ε-GaTe [No. 187]
functional: PBE+D3(BJ)
volume per atom: 29.8 A^3/atom
measured: GaTe (C2/m): volume = 29.94 Å³/atom (diffraction)

InGaS2 [No. 160], sheet, 1-layer slab
functional: PBE+D3(BJ)
remark: doubtful
electron affinity: 4.54 eV

Pt2Ni6GeSi3 [No. 6], neutral Pt vacancy (VPt) (next to 7 Ni, 1 Pt and 5 Si), simulation box of 24 atoms
functional: r²SCAN
remark: doubtful: the average over energy may be far from the value at the Fermi level itself, and can even change the other way
N(E) within ~0.4 eV of EF: 0.368 states/eV per atom

PtNiAg2Al6 [No. 8]
functional: SevenNet-0 (machine-learned potential)
Voigt–Reuss–Hill shear modulus: 23.41 GPa
Young's modulus (Voigt–Reuss–Hill average): 65.67 GPa

Cd5S3SeTe(11-20) [No. 160], 6.4 Å slab
functional: GGA-PBEsol
mean nearest-neighbour (NN) spacing: 2.525 Å
separation of the film's two opposite outermost atomic planes: 5.139 Å
minimum distance between any two atoms: 2.448 Å

GeSi2N4(010) [No. 11], 4.4 Å slab
functional: GGA-PBEsol
electron affinity: 5.31 eV

brucite MgH2O2 [No. 164], sheet, thickness of 3 layers
functional: DFT-LDA
remark: doubtful
electron band mass: 0.46 mₑ

Fe4CoPdNi2 [No. 38], neutral Pd vacancy (VPd), 32-atom supercell, elemental reference states
functional: GGA-PBEsol
ΔEf: 1.79 eV

1T-TiSe2 [No. 164], sheet, thickness of 4 layers
functional: PBE+D3(BJ)
cleavage energy Ecl: 0.61 J/m²

PtCu5(010) [No. 65], 16.1 Å slab
functional: GGA-PBEsol
surface energy per unit area: 1.91 J/m²

bcc Fe
functional: GGA-PBE
N(E) within ~0.4 eV of EF: 0.926 states/eV per atom
spin polarization near EF: 30.99 %
highest spin moment of any atom: 2.174 μ_B
measured: ordered moment = 2.175 μB (α, for Fe, 300 K, spin moment)

SrPd2P2 [No. 139]
functional: r²SCAN
N(E) within ~0.2 eV of EF: 0.361 states/eV per atom